Simulation summary

With HSE06 with spin-orbit coupling, we obtain for PbGe₂S₃ (P2₁/c) a calculated band gap of 1.65 eV.
With DD-r2SCANH with spin-orbit coupling, we obtain for the strontium gallium niobium oxide Sr₂GaNbO₆ (I4/m) a calculated band gap of 5.84 eV. In the lab, it shows a band gap of 3.8 eV (powder, diffuse reflectance).
With HSE06, we obtain for Li2AgAs (F-43m) a calculated band gap of 0.27 eV.
With HSE06, we obtain for ZnIn2I4 (P21) a calculated band gap of 2.79 eV.
With r2SCAN, we obtain for chalcopyrite GaCuSe₂ a calculated band gap of 0.53 eV. In experiments on GaCuSe2 (I-42d), the band gap is 1.68 eV (bulk).
With HSE06, we obtain for AgHoTe2 (P-421m) (remark: 4f levels left out) a calculated band gap of 1.40 eV.
With HSE06, we obtain for the calcium zirconium oxide Ca₆ZrO₈ (Fm3̄m) a calculated band gap of 5.76 eV.
Calculations on Ag2S (Pca21) with r2SCAN yield a calculated band gap of 1.42 eV. In the lab, Ag2S (P21/c) shows a band gap of 1.1 eV (approximate value).
Calculations on the gallium sulfide Ga₂S₃ (Imm2) with DD-RSH-CAM with spin-orbit coupling yield a calculated band gap of 3.15 eV. Measurements on Ga2S3 (Cc) find a band gap of 2.8 eV.
Calculations on Na₂NO₄H (Cm) with r2SCAN+rVV10 yield a calculated band gap of 3.08 eV.
Calculations on Ba₂Ge₅Si₃O₁₈ (P6̄) with r2SCAN+rVV10 yield a calculated band gap of 4.14 eV.
Calculations on In(NO2)Cl2 (C2/c) with HSE06 yield a calculated band gap of 4.73 eV.
With GW (G0W0@r2SCAN), we obtain for the calcium beryllium zinc arsenide CaBeZnAs₂ (P3m1) a calculated band gap of 1.65 eV.
With HSE06, we obtain for ZnSrSiSe₄ (Ama2) a calculated band gap of 3.15 eV. Measurements on ZnSrSiSe4 (orthorhombic) find a band gap of 1.93 eV.
Calculations on Rb4AgPbBi2 (Pma2) with r2SCAN+rVV10 yield a calculated band gap of 0.00 eV.
With HSE06, we obtain for the copper iridium oxide CuIrO₂ (R3̄m) a calculated band gap of 2.47 eV.
With HSE06, we obtain for wurtzite-kesterite ZnAg₂SiS₄ a calculated band gap of 2.96 eV. As measured, ZnAg2SiS4 (Pc) has an optical gap of 3.28 eV.
Calculations on the strontium zirconium titanium oxide Sr₂ZrTiO₆ (P4/mmm) with HSE06 yield a calculated band gap of 3.35 eV.
With G0W0 with spin-orbit coupling, we obtain for Ba₄N₂IBr (R3̄m) a calculated band gap of 2.08 eV.
With HSE06, we obtain for CaBaH₂I₂ (P4mm) a calculated band gap of 3.29 eV.
With r2SCAN, we obtain for NaSbB₂O₆ (R3̄c) a calculated band gap of 4.44 eV.
With HSE06, we obtain for RbHIBr (R3m) a calculated band gap of 5.13 eV.
With r2SCAN, we obtain for the lutetium nickel iridium boride LuNiIrB₂ (I4̄m2) a calculated band gap of 0.00 eV.
Calculations on Na₂TiSi₂O₇·2H₂O (C2) with r2SCAN yield a calculated band gap of 4.10 eV.
Calculations on Ac₂O₂Te (Amm2) with DD-r2SCANH with spin-orbit coupling yield a calculated band gap of 3.29 eV.
With HSE06, we obtain for LaSr₂N₂Cl (P3̄m1) a calculated band gap of 2.02 eV.
Calculations on CuAc₃GeO₇ (P6₃) with HSE06 yield a calculated band gap of 2.91 eV.
With DD-r2SCANH with spin-orbit coupling, we obtain for BePbSiO₄ (Cm) a calculated band gap of 6.07 eV.
Calculations on the strontium aluminum arsenide SrAl₂As₂ (R3̄m) with evGW0 yield a calculated band gap of 1.00 eV.
With r2SCAN, we obtain for Hg₄Ca₃Po (P3̄m1) a calculated band gap of 0.00 eV.
Calculations on the strontium mercury uranium oxide Sr₂Hg₂U₃O₁₂ (C2/m) with HSE06 yield a calculated band gap of 2.45 eV.
Calculations on PbGeTeO₆ (P312) with HSE06 yield a calculated band gap of 3.50 eV.